Calculations on a film with its surfaces parallel to the (001) planes of zirconium oxide (about 8 Å thick, with S for the outermost O) with PBE0@PBE yield an ionization potential of 7.68 eV.

Calculations on Ba3In2Bi2Sb2 (Cm) with DFT (PBEsol) yield a calculated bandgap energy of 0.00 eV.

With DD-r2SCANH, we obtain for a neutral O-site vacancy (V_{O}) (next to 3 Ge and 1 Mg) in Ge3 Mg2 O8 (P6_3mc) (26-atom cell) a calculated largest energy gap near the Fermi level of 3.640 eV and a calculated occupied-unoccupied gap of 3.640 eV.

Calculations on Cu substituting for Ni in RuCo2NiAl4 (C2) (1 in 4) with DFT (PBEsol) yield a density of states N(E) averaged over approximately EF ± 0.4 eV of 0.408 states/eV per atom, a total spin magnetic moment of the cell of 0.058 Bohr magnetons and a highest spin magnetic moment among all atomic sites of 0.148 Bohr magnetons.

Calculations on Ba1 Nb1 O6 Rh1 (P312) with DFT-LDA yield a highest spin magnetic moment among all atomic sites of 0.994 Bohr magnetons.

Calculations on a two-dimensional structure of Br6 Ga2 Ra1 (R3) (4 layers) with r2SCAN+D3(BJ) yield a cleavage energy of 0.15 J/m².

Calculations on Bi1 In1 S1 (C2/m) with PET-OMat-S+D3(BJ) (machine-learned potential) yield a min. optical phonon freq. at Γ (imag. as negative) of 36.50 cm-1.

Calculations on a neutral I-site vacancy (V_{I}) (site 1 of 2) in Ba2 I6 K1 Tl1 (R3) (30-atom cell) with r2SCAN+D3(BJ) yield a total spin magnetic moment of the cell of 1 Bohr magnetons and a highest spin magnetic moment among all atomic sites of 0.229 Bohr magnetons.

With r2SCAN meta-GGA, we obtain for Ag2 Al2 S1 Se3 (C2) (remark: doubtful) a mh* (harmonic average over directions) of 0.592 m0.

Calculations on Br4 Cl2 Ru1 Tl2 (C2/m) with HSE06 hybrid DFT yield a calculated bandgap energy of 1.07 eV.

Calculations on Fe1 Mn1 Ni1 Pt6 (Fmm2) with MACE-MPA-0 (machine-learned potential) yield a transverse elastic wave velocity in the polycrystal of 2.166 km/s and a Debye temperature from elastic constants of 295.9 K.

Calculations on Au1 Pd3 Zn1(001) (C2/c) (6.8 Å film) with r2SCAN meta-GGA yield a specific surface energy of 1.27 J/m².

With PBEsol+DMFT, we obtain for Fe2PdMn6 (C2/m) (remark: not the ground state) a maximum dynamically screened moment of a d shell in the paramagnetic state of 1.758 Bohr magnetons, a maximum short-time (τ = 0) d-shell moment of 2.631 Bohr magnetons and a quasi-particle mass in units of the bare band mass of 2.563.

Calculations on As2 Ga5 P3(100) (Imm2) (7.8 Å film) with HISS yield a calculated bandgap energy of 2.09 eV. In experiments on bulk GaAs0.4P0.6 (alloy, F-43m), the band gap is 2.1 eV (300 K).

With r2SCAN meta-GGA, we obtain for Ag1 Al2 Au1 O4(11-20) (P-6m2) (7.2 Å film) a calculated bandgap energy of 0.80 eV.

Calculations on Al2 Mn1 Pd1 (P4/mmm) with TM yield a calculated bandgap energy of 0.00 eV.

Calculations on SrAg2GaGe (I4mm) with r2SCAN+SOC yield a density of states N(E) averaged over approximately EF ± 0.4 eV of 0.379 states/eV per atom.

Calculations on As2 B5 P1 Sb2(010) (Imm2) (6.9 Å film) with vdW-DF2 yield an ionization potential of 5.10 eV.

Calculations on Co2 In1 Ti2(100) (P4/mbm) (10.5 Å film) with HSE06 hybrid DFT yield a WF of 3.61 eV.

With GW (G₀W₀@r2SCAN), we obtain for Al1 Ga1 Se3 (R3c) a calculated bandgap energy of 1.18 eV.

With HSE06 hybrid DFT, we obtain for Mg1 Pb2 S2 Se1(11-20) (P-3m1) (8.1 Å film) a specific surface energy of 0.21 J/m².

Calculations on Sn-site Ga (Ga_{Sn}) in Ir1 Np1 Sn1 (P-62m) (16.7% Ga) with HSE06 hybrid DFT yield a density of states N(E) averaged over approximately EF ± 0.4 eV of 0.288 states/eV per atom, a spin polarization ratio near the Fermi energy of 18.68 %, a total spin magnetic moment of the cell of 18.77 Bohr magnetons and a highest spin magnetic moment among all atomic sites of 3.070 Bohr magnetons.

Calculations on Ni3 Pt1 Si4 (Pm) with optB86b-vdW (remark: doubtful: it includes the strain energy of another functional's geometry) yield an E_f of -0.53 eV per atom.

Calculations on In3 S1 (R-3m) with DFT (PBEsol) yield a density of states N(E) averaged over approximately EF ± 0.4 eV of 0.362 states/eV per atom.

Calculations on a neutral Rh-on-Ti antisite in Ti2Rh9Zn (P4/mmm) (48-atom cell) with r2SCAN meta-GGA yield a mean radial displacement of the defect's first coordination shell (positive outward) of -0.012 Å and a maximum displacement of a host atom from its unrelaxed position of 0.034 Å.

With DFT (PBEsol), we obtain for V2PdAuS4 (P-3m1) an a-axis lattice constant of 3.107 Å and a length of lattice vector c of 14.99 Å.

With r2SCAN meta-GGA, we obtain for Co2 Sn1 Zr2(100) (Cmmm) (7.8 Å film) an average nearest-neighbor distance of 2.526 Å, a distance between the top and bottom atomic planes of the slab of 6.160 Å and a closest atom–atom distance of 2.458 Å.

Calculations on YGa2AlN4 (Pmm2) with DFT (PBEsol) yield an E_f of -0.93 eV per atom.

Calculations on vanadium-site Ta (Ta_{V}) in α-vanadia (Pmmn) (1 in 8) with HSE06 hybrid DFT (remark: doubtful: it relaxed to a cell whose proportions differ from the given one's by over 8%) yield a calculated largest energy gap near the Fermi level of 3.504 eV and a calculated occupied-unoccupied gap of 3.504 eV. In the lab, undoped V2O5 (orthorhombic, Pmmn) shows an optical gap of 2.2 eV (single crystal, optical absorption edge).

Calculations on a neutral Ga-site vacancy (V_{Ga}) (site 2 of 5) in Ga5 In1 N5 Sb1 (P3m1) (36-atom cell) with HSE06 hybrid DFT yield a density of states N(E) averaged over approximately EF ± 0.4 eV of 0.054 states/eV per atom.

Calculations on F6 Pb1 Pd1 (R-3m) with DFT (PBEsol) yield a stiffness matrix element C33 of 144.9 GPa, a stiffness matrix element C44 of 24.87 GPa, a VRH Poisson's ratio of 0.378, an isotropic aggregate VP of 3.551 km/s, a transverse elastic wave velocity in the polycrystal of 1.573 km/s and a Debye temperature from elastic constants of 222.9 K.

Calculations on a neutral Pb-site vacancy (V_{Pb}) (site 1 of 7) in Pb7 S1 Se2 Te4 (P1) (28-atom cell) with HSE06 hybrid DFT yield a calculated largest energy gap near the Fermi level of 0.842 eV and a calculated occupied-unoccupied gap of 0.000 eV.